First-principles data

When CaSiTeO6 in P-6c2 (+4.5% uniaxial deformation along [0001], cell otherwise fixed) is calculated with DFT-r2SCAN (remark: without LO-TO splitting), the highest Γ-point phonon frequency is 816 1/cm. In the lab, unstrained HfZrSi2O8 (alloy, I41/amd) shows a highest zone-centre phonon of 1014 cm⁻¹ (Raman spectroscopy). When HfZrSi2O8 in I-4 (+2.4% biaxial strain in the (001) plane) is calculated with DFT-r2SCAN (remark: without LO-TO splitting), the highest Γ-point phonon frequency is 848 1/cm. As measured, TeO2 (alpha-TeO2 tetragonal, P41212) has a highest zone-centre phonon of 784 cm⁻¹ (single crystal, polarized Raman). When TeO2 in Fdd2 is calculated with DFT-PBEsol (remark: without LO-TO splitting), the highest Γ-point phonon frequency is 702 1/cm. When ordered CaZn0.5Cd1.5GaAl in C2 (strained +1.5% in shear between [001] and [010]) is calculated with DFT-PBEsol (remark: without LO-TO splitting), the highest Γ-point phonon frequency is 266 1/cm. When Hg6MgTe7 in R3m (-1.6% uniaxial deformation along [0001]) is calculated with DFT-r2SCAN (remark: without LO-TO splitting), the highest Γ-point phonon frequency is 258 1/cm. We ran DFT-r2SCAN on Cd2RuSc2 in I4/mmm (remark: without LO-TO splitting) and found that its highest Γ-point phonon frequency is 298 1/cm. When TlRbGeCl5Br in Imm2 is calculated with DFT-PBEsol (remark: without LO-TO splitting), the highest Γ-point phonon frequency is 300 1/cm. We ran DFT-PBEsol on Cr8Ta3Zr in P-4m2 (remark: without LO-TO splitting) and found that its highest Γ-point phonon frequency is 409 1/cm. When TaInO4 (P2/c) is measured, the highest zone-centre phonon is 829 cm⁻¹ (powder, Raman scattering). We ran r2SCAN+D3(BJ) on TaInO4 in C2/m (remark: without LO-TO splitting) and found that its highest Γ-point phonon frequency is 917 1/cm. We ran PET-OMat-S (machine-learned potential) on ScAu4 in I4/m (+1.6% uniaxial strain along [110]) (remark: without LO-TO splitting) and found that its highest Γ-point phonon frequency is 208 1/cm. We ran HSE06+D3(BJ) on WTaS3Te in P3m1 (remark: without LO-TO splitting) and found that its highest Γ-point phonon frequency is 414 1/cm. We ran DFT-HSE06 on BeMgPH in P3m1 (remark: without LO-TO splitting) and found that its highest Γ-point phonon frequency is 1534 1/cm. We ran DFT-PBEsol on AlTaTi6C4 in P-6m2 (remark: without LO-TO splitting) and found that its highest Γ-point phonon frequency is 676 1/cm. When NiV in P21/m (+0.8% uniaxial deformation along [010]) is calculated with HSE12s (remark: without LO-TO splitting), the highest Γ-point phonon frequency is 301 1/cm. When TlGaCu2S4 in I-42m is calculated with MACE-MPA-0 (machine-learned potential) (remark: without LO-TO splitting), the highest Γ-point phonon frequency is 297 1/cm. When Bi2Sc6SbS3 in C2/m is calculated with MACE-MPA-0 (machine-learned potential) (remark: without LO-TO splitting), the highest Γ-point phonon frequency is 284 1/cm.